HISS+SOC gives a 2D slab of RhTeBr in C2/m, No. 12 (2 monolayers) an electron effective mass of 0.34 m_e. WC gives MgAl2Te4 in Ama2, No. 40 an electron effective mass of 0.19 m_e. DFT-PBEsol gives CsRb3Br4F4 in Amm2, No. 38 an electron effective mass of 1.07 m_e. DFT-PBEsol gives KTlCu2Cl4 in I222, No. 23 an electron effective mass of 5.41 m_e. r²SCAN+D3(BJ) gives a 2D slab of InSbTe3 in Pnma, No. 62 (2 monolayers) an electron effective mass of 0.32 m_e. r²SCAN+rVV10 gives a 2D slab of MnPd2O6 in P-31m, No. 162 (1 monolayer) an electron effective mass of 1.10 m_e. DFT-HSE06 predicts that Ca2TeCl2 in P-3m1, No. 164 has an electron effective mass of 0.49 m_e. DFT-r2SCAN predicts that Cd2HgSe2Te in Cm has an electron effective mass of 0.04 m_e. HSE06+D3 gives a sheet of ZrPtSSe3 in Cm (1 layer) an electron effective mass of 0.38 m_e. DFT-PBEsol predicts that BeCdSSe in P3m1, No. 156 has an electron effective mass of 0.15 m_e. DFT-r2SCAN predicts that tetragonal SrTiO3 has an electron effective mass of 0.62 m_e. When it is measured, the electron mass is 1.5 m_e (single crystal, quantum oscillations). DFT-HSE06 gives a 2D slab of Ge3S2I2 in C2/m, No. 12 (2 monolayers) (remark: doubtful: the result may have an error that comes from the set-up or the analysis) an electron effective mass of 0.17 m_e.